DFT results

[DFT (r2SCAN)] LiGdSn2 (#123): heat of formation = -0.59 eV atom⁻¹
[DFT (r2SCAN)] Cu2MgSiSeS3 (Cm): heat of formation = -0.79 eV atom⁻¹
[DFT (r2SCAN)] Ir3B2 (#43): heat of formation = -0.21 eV atom⁻¹
[vdW-DF-cx] Ge2Te3 (C2): heat of formation = 0.04 eV atom⁻¹
[DFT (r2SCAN)] LuMoC2 (#166): heat of formation = -0.34 eV atom⁻¹
[r²SCANh] InSe (#139): heat of formation = -0.63 eV atom⁻¹; vs experimental value: InSe (phase not stated): formation enthalpy = -120 kJ/mol
[r²SCAN+rVV10] spinel CuInSnS4 (#74): heat of formation = -0.61 eV atom⁻¹
[DFT (r2SCAN)] Hf4NiAs (#97): heat of formation = -0.61 eV atom⁻¹
[DFT (r2SCAN)] SrZnIn2Sn (#107): heat of formation = -0.40 eV atom⁻¹
[DFT (r2SCAN)] α-BaZn2As2 (#62): heat of formation = -0.84 eV atom⁻¹
[DFT (r2SCAN)] Y3IrAl3Ge2 (#189): heat of formation = -0.98 eV atom⁻¹
[rev-vdW-DF2] NbWSe4 (#59): heat of formation = -0.70 eV atom⁻¹
[r²SCAN+rVV10] ScTe4 (#124): heat of formation = -0.65 eV atom⁻¹
[r²SCAN+rVV10] Ca3SnSe4 (R-3m): heat of formation = -1.84 eV atom⁻¹
[DFT (r2SCAN)] Ru3Rh (#194): heat of formation = 0.01 eV atom⁻¹
[DFT (r2SCAN)] K2NiF4-type Sr2TiO4: heat of formation = -3.35 eV atom⁻¹; vs experimental value: formation enthalpy = -2288 kJ/mol (298 K, Kubaschewski's thermochemical tables)
[hybrid DFT (HSE06)] ZnGaPS (R3m): heat of formation = -0.72 eV atom⁻¹
[r²SCAN+rVV10] Li2Tl2GeTe4 (#72): heat of formation = -0.52 eV atom⁻¹
[DFT (r2SCAN)] Zr7O11N2 (#1): heat of formation = -3.37 eV atom⁻¹
[DFT (r2SCAN)] AgCdInPo3 (Cm): heat of formation = -0.25 eV atom⁻¹
[r²SCAN+rVV10] NaCl-type ScAs: heat of formation = -1.61 eV atom⁻¹; vs experimental value: formation enthalpy = -268 kJ/mol (298 K)
[DFT (r2SCAN)] Ti2V2C3 (#166): heat of formation = -0.80 eV atom⁻¹
[DFT (r2SCAN)] BaCu2SnS4 (P3121): heat of formation = -0.97 eV atom⁻¹
[DFT (r2SCAN)] C15 TaV2: heat of formation = -0.12 eV atom⁻¹
[r²SCAN+rVV10] CePtZn (#62): heat of formation = -0.90 eV atom⁻¹
[DFT (r2SCAN)] ScInN2 (Pna21): heat of formation = -0.99 eV atom⁻¹
[r²SCAN+rVV10] Sc4MgIn3 (#139): heat of formation = -0.46 eV atom⁻¹
[DFT (r2SCAN)] Nb15MoO40F (#5): heat of formation = -2.84 eV atom⁻¹
[DFT (r2SCAN)] V6PdGa (Pm-3): heat of formation = -0.20 eV atom⁻¹
[optB86b-vdW] AlGeSe3 (#162): heat of formation = -0.55 eV atom⁻¹
[DFT (r2SCAN)] Mn5Al (#65): heat of formation = -0.10 eV atom⁻¹
[DFT (r2SCAN)] Mg3Fe8Cd (#160): heat of formation = 0.17 eV atom⁻¹